How well do first-principles methods describe Nd4MnOSe6 (P63mc)?

Volume: calculated: DFT-r2SCAN 23.66 Å³/atom | measured: 22.90 Å³/atom (diffraction)